DFT results

PBE run on ordered In0.4Ga0.2Al0.4Sb in Imm2, orthorhombic, (100) surface, 6.8 Å film finished: surface energy = 0.45 J m⁻²
PBEsol run on CsO2 in I4/mmm, tetragonal, point defect S_O, under -2% of biaxial strain in the (001) plane, 1 in 16 finished: DOS near E_F (about ±0.4 eV) = 1.121 states/eV per atom
HSE06@PBE run on ferroelectric NNaO2, (010) surface, 13.5 Å film finished: ionization potential (IP) = 7.56 eV
PBE run on GeSiO4 in C2221, (110) surface, 15.2 Å film finished: mean distance to the closest neighbouring atom = 1.653 Å, vertical distance between the film's topmost and bottommost nuclei = 14.06 Å, minimum interatomic distance = 1.611 Å
r2SCAN+rVV10 run on NTa in P63/mmc, hexagonal, (10-10) surface, 7.5 Å film finished: DOS near E_F (about ±0.2 eV) = 0.446 states/eV per atom
PBE run on C3Ta2V in P-3m1, trigonal finished: min. optical phonon freq. at Γ (imag. as negative) = 97.27 cm-1
PBEsol run on NaO3Ta in R3c, rhombohedral finished: atomic volume = 11.9 Å³/atom; vs experiment: NaO3Ta (Pnma): volume 11.74 Å³/atom (diffraction)
PBE run on NiH in Fm-3m, (001) surface, 11.2 Å film finished: E_vac − E_F = 4.79 eV
PBEsol run on YAl4N5 in Immm finished: ΔH_f = -1.28 eV per atom
PW91 run on CuO in P42/mmc, tetragonal, (101) surface, 7.7 Å film finished: E_vac − E_F = 5.50 eV; vs experiment: CuO (C2/c): work function 5.34 eV (photoemission)
PBE run on BN in Fmm2, orthorhombic, point defect O_i^0, 24-atom cell, B-rich (remark: doubtful: it includes the strain energy of another functional's geometry) finished: formation enthalpy = 1.87 eV
PBE run on LiMg2Pt in R-3m, rhombohedral, point defect Mg_Li^0, under +2% of biaxial strain in the (111) plane, 32-atom cell finished: average nearest-neighbor outward relaxation at the defect site = 0.071 Å, maximum displacement of a host atom from its unrelaxed position = 0.079 Å